Computed values

Cd7S2Se2Te3 (R3m, no. 160)
functional: r²SCAN+SOC
remark: doubtful: it includes the strain energy of another functional's geometry
heat of formation: -0.66 eV/atom

Zn3Pt (I4/mmm, no. 139)
functional: r²SCAN+SOC
average volume per atom: 13.9 Å³/atom

Ga2NbMg (P4/mmm, no. 123), constrained to the MgZrGa2 lattice
functional: PBEsol+DMFT
largest long-lived d-shell local moment in the paramagnetic state: 0.192 Bohr magnetons
max. d-shell μ_inst: 1.745 Bohr magnetons
quasiparticle mass enhancement: 1.115

VTi3Hf2N6 (P-3m1, no. 164)
functional: r²SCAN+rVV10
average volume per atom: 10.0 Å³/atom

Ca2MgIn3Zn4 (C222)
functional: HSE
density of states N(E) averaged over approximately EF ± 0.4 eV: 0.360 states/eV per atom
ω_max(Γ) of the simulation cell: 240.7 cm-1

chalcopyrite-ordered GaAs0.5Sb0.5
functional: MACE-MPA-0 (machine-learned potential)
average volume per atom: 26.6 Å³/atom

PdPt2Si (Fmmm, no. 69)
functional: r²SCAN
density of states N(E) averaged over approximately EF ± 0.2 eV: 0.227 states/eV per atom

GaPd2Mg2 (Immm, no. 71)
functional: HSE
density of states N(E) averaged over approximately EF ± 0.2 eV: 0.317 states/eV per atom
isotropic shear modulus μ (Hill approximation): 30.70 GPa
Hill Young's modulus EH: 82.49 GPa
Poisson's ratio (Voigt–Reuss–Hill average): 0.344
longitudinal sound speed in the polycrystalline material: 4.524 km/s
polycrystalline transverse sound velocity: 2.208 km/s

MoAs (P-6m2), -3% uniaxial strain along [0001]
functional: rMS-RPBEl
basal-plane ρλ: 13.61 10⁻¹⁶ Ω m²
ρλ along the c-axis: 10.09 10⁻¹⁶ Ω m²
strain energy: 14.19 meV/atom
uniaxial stress (tension positive): -9.441 GPa

Zr2Mo2CN3 (Cmmm)
functional: PBEsol+DMFT
largest long-lived d-shell local moment in the paramagnetic state: 0.240 Bohr magnetons
max. d-shell μ_inst: 1.724 Bohr magnetons
quasiparticle mass enhancement: 1.196

InAgS2 (P-4m2, no. 115)
functional: HSE
calculated Eg (direct): 1.373 eV
experiment: InAgS2 (I-42d): band gap = 1.87 eV (300 K)

BiMnLaO6 (P312, no. 149)
functional: PBEsol+U
remark: not the ground state
CBM effective mass: 0.60 m_e